Calculated properties

## one B atom filling a monovacancy 2.5 Å beneath the Cu(110) surface
r2SCAN+rVV10 on rescaled rev-vdW-DF2 geometries results
remark: the same calculation in rev-vdW-DF2 missed its lab check on pure metals
ΔE for host + BH3(g) → host with B in place of one Cu + 3/2 H2(g) + Cu(s): 0.67 eV

## reaction Al(CH3)* → Al* + CH3* on Al/Ni-terminated NiAl(110) precovered with 12.8 Al per nm², 0.94 nm² cell
harmonic transition-state theory on rev-vdW-DF2 results
remark: this method missed its lab check on clean surfaces' barriers; the surface itself rearranges
base-10 logarithm of the per-site reverse rate constant in s⁻¹ at 300 °C and unit coverages: 9.5

## amorphous InGaZnO4 with a low mass density of 5.24 g cm⁻³, Zn atom (bonded to 5 O; 2.75 Å from the defect) at interstitial H (charge -1; as a hydroxyl; nearest metals Zn at 2.4 Å, In at 2.7 Å, Zn at 2.8 Å, In at 2.9 Å and In at 2.9 Å)
HSE06 on r2SCAN geometries results
remark: such values missed their lab check; a learned potential made the glass; it may ionize in a larger cell; metals trap two of the electrons, and in HSE06 such forms are almost never as stable as charge +1
nuclear quadrupole coupling constant C_Q of ⁶⁷Zn: 17.0 MHz

## gaseous GeHCl, name: chlorogermylene
binary-encounter-Bethe (BEB) theory on Hartree-Fock orbitals with an ωB97M-V threshold results
remark: not checked against measurements
total electron-impact ionization cross section Q_ion(10 eV): 0.0754 Å²
total electron-impact ionization cross section Q_ion(12 eV): 0.508 Å²
total electron-impact ionization cross section Q_ion(15 eV): 1.66 Å²
total electron-impact ionization cross section Q_ion(20 eV): 3.55 Å²
total electron-impact ionization cross section Q_ion(30 eV): 5.86 Å²
total electron-impact ionization cross section Q_ion(50 eV): 7.31 Å²

## gaseous Co(MeCp)2⁺, cation of: bis(methylcyclopentadienyl)cobalt
ωB97M-V//ωB97X-D3(BJ) results
multiplicity of the most stable spin state: 1

## L12 NbRh3
RPBE results
cell parameter a: 3.913 angstrom
experiment: a = 3.857 Å (diffraction)

## one Cl atom replacing one O atom in amorphous Ga-Zn oxide (Ga:Zn atomic ratio 2:1), at an O site originally bonded to Ga at 1.84 Å, Ga at 1.88 Å, Zn at 1.96 Å, Fermi level at the conduction band minimum, against ½Cl2 and ½O2
HISS results
remark: a learned potential made the glass; not checked against measurements; one site in one model; includes a lasting rearrangement of the glass
formation energy in charge state -1: 2.92 eV

## gaseous NbO2Cl, name: chlorodioxoniobium
ωB97M-V//ωB97X-D3(BJ) results
Nb 4d character of the excess-electron orbital in the relaxed anion: 54 %
Nb 5s character of the excess-electron orbital in the relaxed anion: 29 %
O 2p character of the excess-electron orbital in the relaxed anion: 10 %
weight of the relaxed anion's excess-electron orbital outside the span of the occupied free-atom shells: 7 %
rms radius of the anion orbital holding the extra electron after geometry relaxation: 1.6 angstrom

## N substituting for O in a TaN(001)/monoclinic HfO2(001)/TaN(001) stack, 2.1 Å from the electrode's outer plane at interface 1, at a site bonded to 2 Hf + 1 Ta, 7.5×10¹³ per cm²
HSE results
remark: one site in one model; includes a wider rearrangement of the stack; not checked against measurements
E_f at the electrode's EF (N2 and O2 molecule references): 2.40 eV

## wurtzite zinc oxide, Sn_Zn, in its lowest form at each charge
DD-r2SCAN results
remark: not checked against measurements
relaxation volume (charge state +2, electron reservoir at the VBM): 11.6 Å3
V_rel (q = +2, EF = CBM): 16.6 Å3
change in formation energy per unit tensile biaxial strain in the (001) plane for charge state +2 with the Fermi level at the valence band maximum: -169 meV/%
slope of defect formation energy vs. tensile strain, uniaxial stress along [100], charge +2, Fermi level at the valence band edge: -46 meV/%

## diamond cubic silicon (Fd-3m), Fe_Si, net spin 3 μB at charge +1 and 4 μB at charge 0
HSE results
remark: the spin is unsure
ε(+/0) − Ev: 0.10 eV
Ec − ε(+/0): 1.04 eV
experiment: Si (Fd-3m): defect level above the valence band = 0.4 eV (for Fe, donor), defect level below the conduction band = 0.72 eV (for Fe, 300 K, donor)

## a-InGaZnO (In:Ga:Zn = 2:1:1), O atom (bonded to 4 In at 2.12 to 2.47 Å), defect-free, quenched sample 3
HSE06 on r2SCAN geometries results
remark: such values missed their lab check; a learned potential made the glass
nuclear quadrupole coupling constant C_Q of ¹⁷O: 3.24 MHz